NaBH4 (space group P42/nmc) by HSEsol -> lattice constant a 4.267 angstrom, length of lattice vector c 5.781 angstrom; vs observed: a = 4.354, c = 5.907 Å (tetragonal, 78 K, body-centred cell, X-ray diffraction)
brownmillerite Sr2Co2O5 (space group Ima2) by vdW-DF2 -> net magnetization 0.12 μB per atom
monoclinic GaTe (space group C2/m) by revPBE+D3 -> heat of formation -0.29 eV per atom; vs observed: formation enthalpy -78 kJ/mol (298 K, calorimetry)
tetragonal ZrAu2 (space group I4/mmm) by rVV10 -> net magnetization 0.06 μB per atom
cubic perovskite CsCaCl3 (space group Pm-3m) by DFT-HSE06 -> lattice constant a 5.441 angstrom; vs observed: a = 5.396 Å (perovskite)
rock-salt YS (space group Fm-3m) by r2SCAN+D4 -> lattice constant a 5.509 angstrom; vs observed: a = 5.493 Å (NaCl type, 298 K)
spinel HgCr2Se4 by MS2 -> heat of formation -0.63 eV per atom
orthorhombic TiOBr (space group Pmmn) by DFT (LDA) -> lattice constant a 3.300 angstrom, b-axis lattice constant 3.960 angstrom, length of lattice vector c 7.712 angstrom; vs observed: a = 3.487, b = 3.787, c = 8.529 Å (diffraction, on the paper's own axes)
half-Heusler MnNiSb (space group F-43m) by PBE0 -> net magnetization 1.36 μB per atom; vs observed: saturation moment per atom 1.3 μB (C1b)
B2 ScAg (space group Pm-3m) by DFT-PBE -> average volume per atom 20.3 Å³ per atom; vs observed: volume 19.86 Å³/atom (diffraction)
chalcopyrite CuInTe2 by vdW-DF-cx -> single-crystal elastic constant C33 64.2 GPa, single-crystal elastic constant C44 26.3 GPa, single-crystal elastic constant C66 27.0 GPa
1T-TiS2 by OFR2 -> lattice constant a 3.392 angstrom, length of lattice vector c 5.824 angstrom; vs observed: a = 3.407, c = 5.701 Å (hexagonal)
cristobalite-type BPO4 (space group I-4) by MS2 -> lattice constant a 4.347 angstrom, length of lattice vector c 6.625 angstrom; vs observed: a = 4.33 Å (powder, X-ray diffraction)
hcp Dy (space group P63/mmc) by LAK -> lattice constant a 3.654 angstrom, length of lattice vector c 5.906 angstrom; vs observed: a = 3.59, c = 5.65 Å (hcp, 298 K)
rock-salt ZrC (space group Fm-3m) by PET-OMat (a learned potential that was trained on PBE), at its own relaxed structure and not DFT's -> heat of formation -0.86 eV per atom; vs observed: formation enthalpy -47.7 kcal/mol, or -1.03 eV/atom (cubic)
fcc Sr by rev-vdW-DF2 -> G_iso 7.20 GPa, E_iso 18.1 GPa, polycrystalline Poisson's ratio ν 0.259, single-crystal elastic constant C11 15.3 GPa, single-crystal elastic constant C12 11.1 GPa, single-crystal elastic constant C13 11.1 GPa; vs observed: shear modulus 6.03 GPa, Young's modulus 15.7 GPa (α (A1), 298 K), Poisson's ratio 0.28 (α (A1), 298 K), C11 14.7 GPa (single crystal, 298 K), C12 9.9 GPa (single crystal, 298 K)
ferroelectric SrBi2Nb2O9 by DFT (LDA) -> heat of formation -2.62 eV per atom
monoclinic Tl2Hg3S4 (space group C2/c), structure from r2SCAN with the rVV10 vdW correction by G0W0 and the Wannier-Mott model, for the lowest exciton, which may be dark or indirect (remark: estimated for the indirect exciton, with the direct one at 2.49 eV, and with the binding by the Wannier–Mott model) -> calculated optical band gap energy 2.41 eV; vs observed: optical gap 2.05 eV (at an unstated temperature)
CsCl-type MgAg by rev-vdW-DF2 -> heat of formation -0.25 eV per atom; vs observed: formation enthalpy -36.9 kJ/mol, or -0.191 eV per atom (at 273 K, by solution calorimetry)
rock-salt SmTe, 4f electrons treated as valence by DFT-PBE -> net magnetization 2.98 μB per atom
omeiite (OsAs2) (space group Pnnm) by OFR2 -> heat of formation -0.27 eV per atom
tetragonal LaOBr (space group P4/nmm) by r2SCAN0 -> calculated smallest direct band-gap energy Eg,dir 6.38 eV; vs observed: optical gap 5.35 eV (powder, diffuse reflectance edge)
cubic ErPt3 (space group Pm-3m) by DFT-r2SCAN -> lattice constant a 4.068 angstrom; vs observed: a = 4.05 Å (ordered Cu3Au type)
HgSb4S8 (space group C2/c) by r2SCAN0 -> calculated smallest direct band-gap energy Eg,dir 3.46 eV